orthorhombic WNbSiP (space group #44) | r²SCAN+D3(BJ)-ATM | cell volume per atom: 15.3 A^3/atom
rhombohedral ordered Ge0.4Si0.6 (space group #160) | optPBE-vdW | cell volume per atom: 21.8 A^3/atom
tetragonal Ca4GeTe5 (space group #139) | r²SCAN+rVV10 | cell volume per atom: 30.9 A^3/atom
Sr2SeF2 (space group I4/mmm) | MS-PBEl | cell volume per atom: 21.6 A^3/atom
monoclinic Ca4O4Br3Cl (space group #8) | r²SCAN+D3(BJ) | cell volume per atom: 21.0 A^3/atom
monoclinic Hg6Se4TeS (space group #8) | N12 | cell volume per atom: 29.8 A^3/atom
trigonal Sn5Ge4C3 (space group #156) | PET-OMAD-S (machine-learned potential) | cell volume per atom: 19.5 A^3/atom
CSi7 (space group Pmm2) | GFN1-xTB (tight binding) | cell volume per atom: 18.8 A^3/atom
tetragonal LiCd9 (space group #123) | SOGGA | cell volume per atom: 19.9 A^3/atom
trigonal Cu3RbSSe (space group #156) | DFT-r2SCAN | cell volume per atom: 26.1 A^3/atom
monoclinic ordered PbSe0.8Te0.2 (space group #12) | DFT (LDA) | cell volume per atom: 28.0 A^3/atom
Hf2ZrGa3Al6 (space group Fmmm) | MS-B86bl | cell volume per atom: 17.3 A^3/atom
tetragonal AgYSe2 (space group #113) | DFT-PBEsol | cell volume per atom: 23.5 A^3/atom
tetragonal Pd3Sc2Ca (space group #123) | TM | cell volume per atom: 19.0 A^3/atom
orthorhombic Hg4CdS2Se3 (space group #44) | DFT (LDA) | cell volume per atom: 26.6 A^3/atom
tetragonal PdPtGe4 (space group #123) | DFT-HSE06 | cell volume per atom: 18.1 A^3/atom
tetragonal Ga2Se2Te (space group #109), +3% biaxial strain in the (100) plane | BLYP | cell volume per atom: 35.0 A^3/atom; vs experiment: unstrained Ga2Se2Te (I41md): volume = 28.26 Å³/atom (diffraction)
Cu3Au-type Pt3Cr, -1.5% biaxial strain in the (001) plane | LAK | cell volume per atom: 15.2 A^3/atom; vs experiment: unstrained Pt3Cr (Pm-3m): volume = 14.52 Å³/atom (diffraction)
YSc2GaC (space group P4/mmm) | DFT-r2SCAN | cell volume per atom: 19.5 A^3/atom
Bi2TeS3 (space group P1) | DFT-PBEsol | cell volume per atom: 28.7 A^3/atom
CsBrF6 (space group R-3m) | mBEEF | cell volume per atom: 18.7 A^3/atom; vs experiment: CsBrF6 (R-3): volume = 17.48 Å³/atom (diffraction)
cubic FeV3 (space group #223) | MACE-MPA-0 (machine-learned potential) | cell volume per atom: 12.1 A^3/atom
monoclinic ordered InP0.5As0.5 (space group #12) | GAM | cell volume per atom: 23.8 A^3/atom
hexagonal Ga2Sb (space group #194), +1.2% uniaxial strain along [0001] | DFT-PBEsol | cell volume per atom: 21.4 A^3/atom